{"compound": "nickel disilicide", "space_group": "Fm-3m, #225", "system": "at 12 GPa", "experiment": "NiSi2 (Fm-3m) at ambient pressure: volume 13.17 Å³/atom (diffraction)", "method": "PET-MAD-S 1.6 (machine-learned potential)", "volume [A^3/atom]": 12.1}
{"compound": "Cs3YBr6", "space_group": "Fm-3m", "system": "at 3 GPa", "method": "PET-OMAD-S+D3(BJ) (machine-learned potential)", "volume [A^3/atom]": 37.5}
{"compound": "Cr3Ta3C4", "space_group": "P-3m1, #164", "system": "at 5 GPa", "method": "PET-OMat-S (machine-learned potential)", "volume [A^3/atom]": 11.4}
{"compound": "SnSb", "space_group": "Pmna", "experiment": "SnSb (Fm-3m): volume 28.79 Å³/atom (diffraction)", "method": "DFT-PBE", "volume [A^3/atom]": 29.6}
{"compound": "Mg6S5Se", "space_group": "P3m1", "system": "-2% biaxial strain in the (10-10) plane", "method": "SevenNet-0 (machine-learned potential)", "volume [A^3/atom]": 23.2}
{"compound": "B2 MgAg", "space_group": "Pm-3m", "experiment": "volume 16.85 Å³/atom (diffraction)", "method": "DFT (LDA)", "volume [A^3/atom]": 17.1}
{"compound": "TiSiN2O", "space_group": "Cc", "method": "MACE-MPA-0 (machine-learned potential)", "volume [A^3/atom]": 14.4}
{"compound": "SnZnO2", "space_group": "C2/m, #12", "method": "MACE-MPA-0 (machine-learned potential)", "volume [A^3/atom]": 14.1}